DFT results

Within vdW-DF2, cubic Ga2PtLi in Fm-3m is found to have a volume per atom of 17 Å³/atom. As measured, it has a volume of 13.87 Å³/atom (diffraction).
Within HSE03, Cs3IBr2 in P-6m2 is found to have a calculated VBM–CBM gap of 4.5 eV.
Within GGA-PBE, δ-TiH2 in Fm-3m is found to have a D(E) averaged from about 0.2 eV below to about 0.2 eV above EF of 0.582 states/eV per atom and an average band velocity magnitude at EF of 1.897 10⁵ m/s.
TeSe in Imma was studied in DFT-LDA, where its calculated VBM–CBM gap equals 0.0 eV. As measured, Se0.5Te0.5 (alloy, P3121) has an optical gap of 0.75 eV (approximate, nominal composition, optical absorption).
orthorhombic Ag2O3 in Fdd2 (+1.6% strain applied along the [001] axis) was studied in HSE06@PBE, where its calculated lowest direct band-gap energy E_dir equals 1.884 eV.
Within r²SCAN, hexagonal SnSiO4 in P-6m2 is found to have an electron effective mass of 0.58 m_0.
Within GGA-PBEsol, SmB5P in P4mm is found to have a net spin moment of 0.9 Bohr magnetons per atom.
A sheet of ZrTe2 (+0.5% uniaxial strain along a shortest lattice vector) was studied in GGA-PBEsol, where its min. optical phonon freq. at Γ (imag. as negative) equals 97.64 cm^-1.
monoclinic SiC in Cm was studied in GFN1-xTB (tight binding), where its volume per atom equals 12 Å³/atom. Experiment gives SiC (R3m) a volume of 10.35 Å³/atom (diffraction).
Within PET-OMAD-S (machine-learned potential), LiPt7 in Fm-3m is found to have a B0 of 229 GPa.
Within revTPSS, trigonal Mn2NCl in P3m1 (magnetic moments reversed on every other (11-20) plane) is found to have a net spin moment of 0.0 Bohr magnetons per atom.
hexagonal BiMg in P-6m2 (+2% biaxial strain in (0001), no Poisson relaxation) was studied in r²SCAN (remark: doubtful: it relaxed to a cell whose proportions differ from the given one's by over 8%; without LO-TO splitting), where its highest Γ-point phonon frequency equals 172 cm^-1.
Within WC, WN in P63/mmc is found to have a D(E) averaged from about 0.2 eV below to about 0.2 eV above EF of 0.391 states/eV per atom and an average band velocity magnitude at EF of 8.172 10⁵ m/s.
Within PET-OMAD-S (machine-learned potential), monoclinic Al2GaN3 in Cm (Cm-ordered, unlike-pair fraction 44%) is found to have a formation enthalpy of -1.2 eV atom⁻¹.
Within PET-OMat-S (machine-learned potential), CuTaS3 in Amm2 (remark: without LO-TO splitting) is found to have a highest Γ-point phonon frequency of 386 cm^-1.
alpha-cristobalite SiO2 in P41212 was studied in DFT-LDA, where its min. optical phonon freq. at Γ (imag. as negative) equals 60.40 cm^-1.
Within PBE+D3, rhombohedral In4Se3S in R3m (-2.4% biaxial strain in (0001), no Poisson relaxation) (remark: doubtful: it includes the strain energy of another functional's geometry) is found to have an E_strain of 13.14 meV per atom.
KMgNiO6I in P312 (+3.6% biaxial strain in the (0001) plane, other dimensions held) was studied in GGA-PBEsol, where its electron effective mass equals 0.72 m_0.
Within GGA-PBEsol, cubic Co2NiS4 in Fd-3m is found to have an a-axis lattice constant of 9.196 Å, a calculated density of 5.207 g/cm³ and an average distance from each atom to its closest neighbor of 2.159 Å. In the lab, Co2NiS4 (Fd-3m) shows a = 9.384 Å (powder).
Within GGA-PBEsol, CrZnTe2 in R-3m (remark: not the ground state) is found to have an a-axis lattice constant of 3.940 Å, a lattice parameter c of 19.94 Å, a calculated density of 6.924 g/cm³ and an average distance from each atom to its closest neighbor of 2.782 Å.
orthorhombic Sc4O4TeSe in Cmmm was studied in r²SCAN (remark: doubtful), where its orientationally averaged effective hole mass (harmonic average) equals 0.474 m_0.
Within PET-OMat-S (machine-learned potential), orthorhombic In2SbCl in Pmn21 (-2% strain applied along the [010] axis) (remark: without LO-TO splitting) is found to have a highest Γ-point phonon frequency of 201 cm^-1.
Within r²SCAN+rVV10, TaPdGe in P4/nmm is found to have a D(E) averaged from about 0.2 eV below to about 0.2 eV above EF of 0.619 states/eV per atom.
In2SeS in P-6m2 (-0.5% uniaxial strain along [11-20]) was studied in PBE+D3(BJ), where its volume per atom equals 28 Å³/atom.
Within LAK, MgO in P42/mnm is found to have an electron effective mass of 0.38 m_0.
Within DFT-LDA, Sr2MnCoO6 in P4/mmm (-0.8% biaxial strain in the (100) plane) is found to have a D(E) averaged from about 0.2 eV below to about 0.2 eV above EF of 0.652 states/eV per atom, a spin polarization near the Fermi level of 15.10 %, a highest spin moment of any atom of 2.180 μ_B, an E_strain of 1.397 meV per atom and an average in-plane stress (tensile positive) of -2.499 GPa.
Mg6LaAg in Amm2 (at 1.5 GPa) was studied in GGA-PBE, where its calculated VBM–CBM gap equals 0.0 eV.
orthorhombic CrNb2Si6 in C222 was studied in GGA-PBE, where its formation enthalpy equals -0.4 eV atom⁻¹.
Within GGA-PBEsol, trigonal TiZr3Hf2N6 in P3m1 (under biaxial strain of -2.4% in the (0001) plane) is found to have a volume per atom of 11 Å³/atom.
Within GGA-PBEsol, trigonal NbHf2N3 in P-3m1 (uniaxial strain ∥ [0001]: +4.5%, transverse dimensions constant) is found to have a D(E) averaged from about 0.2 eV below to about 0.2 eV above EF of 0.340 states/eV per atom and an axial stress under uniaxial loading (tensile positive) of 19.01 GPa.
Within GGA-PBE, monoclinic RbGeBrI2 in Cm is found to have a formation enthalpy of -1.0 eV atom⁻¹.
orthorhombic Mn2NaKO3 in P212121 was studied in PBE+U, where its formation enthalpy equals -1.8 eV atom⁻¹.